Simulation summary

| crystal | symmetry | system | functional | remark | result | observed |
|---|---|---|---|---|---|---|
| orthorhombic SnSr2S4 | Ama2, No. 40 | +2.4% biaxial strain parallel to (010), zero out-of-plane strain | MACE-MPA-0 (machine-learned potential) | - | energy difference ΔE with respect to the unstrained lattice 8.080 meV per atom; average of the two in-plane principal stresses (tension taken as positive) 1.816 GPa | - |
| trigonal ordered Cd0.25Mg0.75S0.75Te0.25 | P3m1, No. 156 | +2% biaxial strain parallel to (0001), zero out-of-plane strain | GLLB-SC | - | electron band mass 0.28 m₀ | - |
| trigonal Al2Cu9Ru | P-3m1, No. 164 | - | SevenNet-0 (machine-learned potential) | - | volume 12.5 Å3/atom | - |
| tetragonal CuSnO2 | P4mm, No. 99 | - | WC | - | ⟨v_F⟩ 4.007 10⁵ m/s | - |
| trigonal Ga2NP | P3m1, No. 156 | - | DFT (r2SCAN) | - | elastic tensor component C33 271.6 GPa; elastic tensor component C44 57.47 GPa | - |
| rhombohedral ordered Ge0.75Si0.25 | R3m, No. 160 | - | Tersoff (force field) | - | volume 21.9 Å3/atom | - |
| Mg14CuMnO16 | P4/mmm | -1.6% biaxial strain in the (001) plane | MACE-MPA-0 (machine-learned potential) | - | volume 9.6 Å3/atom | - |
| trigonal ordered Hg0.5Zn0.5Se | P3m1, No. 156 | ε_biax = -0.8% in the (0001) plane | Stillinger-Weber (force field) | - | volume 25.1 Å3/atom | - |
| cubic W | Im-3m, No. 229 | - | DFT (r2SCAN) | - | volume 15.9 Å3/atom | volume = 15.85 Å³/atom (diffraction) |
| rhombohedral ordered In0.6Ga0.4P | R3m, No. 160 | - | DFT (PBEsol) | - | unit-cell parameter a 4.030 Å; c 49.58 Å; volumetric mass density 4.563 g/cc; average nearest-neighbor distance 2.438 Å; shortest center-to-vertex distance in the P coordination polyhedron 2.350 Å; longest center-to-vertex distance in the P coordination polyhedron 2.545 Å | - |
| hexagonal ZrSe2 | P6_3/mmc, No. 194 | - | DFT (LDA) | - | volume 23.4 Å3/atom | - |
| monoclinic ordered Mg0.25Hg0.75S0.75Se0.25 | Pm, No. 6 | ε_biax = -2% in the (001) plane | SevenNet-0 (machine-learned potential) | - | energy difference ΔE with respect to the unstrained lattice 4.032 meV per atom; average of the two in-plane principal stresses (tension taken as positive) -1.204 GPa | - |
| MnP-type FeP | Pnma, No. 62 | - | DFT (PBE) | - | longest center-to-vertex distance in the P coordination polyhedron 2.609 Å | - |
| Sc2SeTe2 | - | nanosheet, +1% in-plane uniaxial strain perpendicular to the shortest lattice vector | DFT (PBEsol) | - | VBM depth below vacuum 5.36 eV | - |
| trigonal Zn3Hg3S5Se | P3m1, No. 156 | - | HSE06@PBE | - | theoretical VBM–CBM gap 1.35 eV | - |
| Ga4AlP5 | I-4 | on the lattice of Ga4AlAs5 | DFT (PBEsol) | - | electron band mass 0.08 m₀ | - |
| hexagonal CdAuNd | P6_3/mmc, No. 194 | - | MACE-MPA-0 (machine-learned potential) | - | volume 24.5 Å3/atom | - |
| TiWCN | Cm | - | SCAN | - | theoretical VBM–CBM gap 0.00 eV | - |
| tetragonal Hf2BiKO6 | P4/mmm, No. 123 | - | DFT (PBEsol) | - | formation energy -2.73 eV per atom | - |
| hexagonal InS | P6_3mc, No. 186 | - | DFT (r2SCAN) | doubtful | DOS near E_F (about ±0.2 eV) 0.487 states/eV per atom; ⟨v_F⟩ 5.400 10⁵ m/s | - |
| hexagonal MnB2 | P6/mmm, No. 191 | +2.25% shear deformation between [11-20] and [0001] | DFT (LDA) | not the ground state | DOS near E_F (about ±0.2 eV) 0.339 states/eV per atom; ⟨v_F⟩ 4.625 10⁵ m/s; spin polarization P close to the Fermi level -0.61 %; largest local spin magnetic moment μ_spin 1.682 Bohr magnetons | unstrained MnB2 (P6/mmm): ordered moment = 2.6 μB (for Mn, 77 K) |
| AlBN2 | P3m1 | -4.5% biaxial strain in the (0001) plane | DFT (PBEsol) | - | ε_⊥ (normal to the (0001) plane) 1.533 % | - |
| orthorhombic Sn2Au2CuAg | Immm, No. 71 | - | PET-OMAD-S (machine-learned potential) | - | volume 18.7 Å3/atom | - |
| hexagonal TaFeN2 | P-6m2, No. 187 | - | DFT (PBE) | - | volume 10.3 Å3/atom | - |
| monoclinic Ga2ScYO6 | P2_1/c, No. 14 | - | hybrid DFT (HSE06) | - | theoretical VBM–CBM gap 3.97 eV | - |
| trigonal Al3P2As | P3m1, No. 156 | - | DFT (PBE) | - | Voigt–Reuss–Hill shear modulus 44.57 GPa; VRH-averaged elastic modulus E 112.1 GPa; elastic tensor component C11 144.9 GPa; elastic tensor component C12 47.87 GPa; elastic tensor component C13 38.88 GPa | - |
| rhombohedral Ti3Zr2Ba2O12 | R-3, No. 148 | - | DFT (PBEsol) | - | formation energy -3.23 eV per atom | - |
| Ge2SbAsTe5 | P3m1 | +1.5% biaxial strain in the (0001) plane | HSE06@PBE | doubtful: the step to a band edge, which was taken from another method's bands, may not hold here | theoretical smallest direct gap 0.476 eV | - |
| trigonal ordered MgS0.25Se0.25Te0.5 | P3m1, No. 156 | - | PET-OMat-S (machine-learned potential) | - | softest optical mode frequency at q = 0 (negative if unstable) 31.29 1/cm | - |
| rhombohedral TiMg2GeO6 | R3, No. 146 | ε_biax = -2% in the (0001) plane | DFT (LDA) | - | ε_⊥ (normal to the (0001) plane) 1.476 % | - |
| rutile SnO2 | P4_2/mnm, No. 136 | +3.6% biaxial strain parallel to (001), zero out-of-plane strain | DFT (PBE) | - | theoretical VBM–CBM gap 0.43 eV | SnO2 (P42/mnm): band gap = 3.7 eV (n-type) |
| L12 FePt3 | Pm-3m, No. 221 | - | SCAN | not the ground state | DOS near E_F (about ±0.2 eV) 0.807 states/eV per atom; ⟨v_F⟩ 4.171 10⁵ m/s; spin polarization P close to the Fermi level -17.15 %; largest local spin magnetic moment μ_spin 3.535 Bohr magnetons | ordered moment = 3.3 μB (for Fe) |